Simulation summary

Compound	Symmetry	Case	Theory	Remark	Result	experimental value
tetragonal CNTa2	No. 129	+3% biaxial strain in the (100) plane, other dimensions held	SevenNet-0 (machine-learned potential)	-	strain energy 36.68 meV atom⁻¹; mean in-plane stress (negative in compression) 16.71 GPa	-
tetragonal Ca2NbO6Ti	No. 123	-	PBE	-	crystal density 4.241 g/cm^3; mean nearest-neighbour (NN) spacing 2.110 Å; lattice parameter along the a axis 3.957 Å; c-axis lattice parameter 7.924 Å; Ca-site bond length averaged over the 12 nearest neighbours 2.804 Å	-
S4SnZr	-	free-standing 2D crystal, +1% biaxial strain in its plane	PBE	-	electron affinity χ 6.32 eV	-
TiSn2Se6	-	sheet, +1.5% uniaxial strain along a shortest lattice vector	PBE	-	strain energy 0.262 meV atom⁻¹; uniaxial stress as force per unit width (positive for tension) 0.061 N/m	-
Ga4Se3Te3	-	free-standing 2D crystal, on the lattice of Sb4Se3Te3	r2SCAN	doubtful: a control may not isolate what it is meant to, or may not be quite as described	electron affinity χ 4.93 eV	-
wurtzite zinc selenide	No. 186	-	PBEsol	-	computed band gap 1.07 eV	band gap 2.8 eV (wurtzite, 300 K, direct)
rhombohedral AlFeLa2O6	No. 148	-0.75% biaxial strain in the (0001) plane	PBE	not the ground state	net magnetic moment μ 0.50 μB per atom	-
orthorhombic SSe2TeZn4	No. 25	-1% uniaxial strain along [100]	GLLB-SC	doubtful	hole effective mass (harmonic mean over directions) 0.299 m0	-
trigonal Se4SnTa	No. 164	+3% biaxial strain in the (0001) plane, other dimensions held	PBE+D3(BJ)	-	mean nearest-neighbour (NN) spacing 2.684 Å; shortest center-to-vertex distance in the Se coordination polyhedron 2.657 Å; longest Se–neighbour distance in the first coordination sphere 2.711 Å	-
tetragonal CaHfO6PbTi	No. 113	-	revPBE	-	computed band gap 1.98 eV	-
orthorhombic CrMnO4	No. 65	-2.25% uniaxial strain along [100], other dimensions held	PBEsol	-	computed band gap 0.00 eV	-
silver bromide	-	free-standing 2D crystal	vdW-DF	-	ionisation energy 6.67 eV	-
Pb8SSe7	Amm2	-	rev-vdW-DF2	-	CBM effective mass 0.14 m0	-
CoNiGeSi	P21	-3% biaxial strain in the (010) plane	PBEsol	-	out-of-plane strain ε⊥ for the (010) orientation 3.663 %	-
hexagonal LaRu3Si2	No. 191	-	LDA (VWN)	-	average DOS within approximately ±0.2 eV of the Fermi level 0.915 states/eV per atom	-
monoclinic As2Cl2NbV	No. 10	+2% biaxial strain in the (010) plane	PBEsol	-	cell volume per atom 19.5 Å3/atom	-
rhombohedral zinc metastannate	No. 155	-	rigid-ion Morse (force field)	-	single-crystal elastic constant C44 74.48 GPa; Poisson's ratio (Voigt–Reuss–Hill average) 0.296; aggregate compressional wave velocity VP 6.138 km/s; polycrystalline transverse sound velocity 3.305 km/s; Debye temperature from elastic constants 491.9 K	-
trigonal S4SnV	No. 164	-	PBE+D3(BJ)	-	largest atomic spin magnetic moment 1.112 Bohr magnetons	-
monoclinic GePt4Si3	No. 8	+6.75% shear strain between [100] and [001]	PET-OMat-S (machine-learned potential)	-	strain energy 19.75 meV atom⁻¹; shearing stress (τ) 5.841 GPa	-
orthorhombic Al3InSb4	No. 25	-2.25% biaxial strain in the (100) plane, other dimensions held	PBE	-	strain energy 11.78 meV atom⁻¹; mean in-plane stress (negative in compression) -2.769 GPa	-
monoclinic AgAlNa4Sn2	No. 12	+1% uniaxial strain along [001]	PET-OMAD-S (machine-learned potential)	-	cell volume per atom 26.1 Å3/atom	-
boron arsenide	-	free-standing 2D crystal	HSE06@PBE	-	electron affinity χ 3.93 eV	-
cubic BaO6SrTiZr	No. 216	-2.4% biaxial strain in the (001) plane, other dimensions held	rigid-ion Morse (force field)	-	strain energy 21.01 meV atom⁻¹; mean in-plane stress (negative in compression) -11.21 GPa	-
orthorhombic MoSe8W3	No. 25	+2.4% uniaxial strain along [010]	HSE06@PBE	-	computed band gap 1.37 eV	-
SrCd3F8	Pm-3m	at 2 GPa	PBEsol	-	lowest optical phonon frequency at Γ (imaginary shown as negative) 71.96 cm-1; mean clamped-ion dielectric constant 2.706; mean long-wavelength refractive index 1.645; linear birefringence (e-ray index minus o-ray index) 0.000	-
trigonal lanthanum lutetium oxide	No. 156	-	MACE-MPA-0 (machine-learned potential)	-	cell volume per atom 14.7 Å3/atom	-
orthorhombic MoNb	No. 65	-	PBE	-	average DOS within approximately ±0.2 eV of the Fermi level 0.638 states/eV per atom; average Fermi velocity 7.526 10⁵ m/s	-
trigonal CuNiSn2	No. 164	-	PBEsol	-	average DOS within approximately ±0.2 eV of the Fermi level 0.399 states/eV per atom; average Fermi velocity 8.434 10⁵ m/s	-
Au	Fm-3m	-	RPBE	-	average DOS within approximately ±0.2 eV of the Fermi level 0.295 states/eV per atom; average Fermi velocity 13.27 10⁵ m/s; Hill shear modulus 16.23 GPa; polycrystalline Young's modulus (Hill) 46.61 GPa; single-crystal elastic constant C11 134.6 GPa; single-crystal elastic constant C12 114.9 GPa	shear modulus 27.8 GPa (298 K), Young's modulus 79 GPa (fcc), C11 191 GPa (fcc), C12 163 GPa (single crystal, 300 K)
Cu3V2MnO6	C2/m	-	PBE+U	-	largest atomic spin magnetic moment 4.130 Bohr magnetons	-
orthorhombic Ba3O12Sn4Sr	No. 25	+1.2% uniaxial strain along [100]	PBEsol	-	cell volume per atom 13.9 Å3/atom	-
trigonal C8Si7Sn	No. 156	+0.8% biaxial strain in the (0001) plane	r2SCAN	-	cell volume per atom 11.2 Å3/atom	-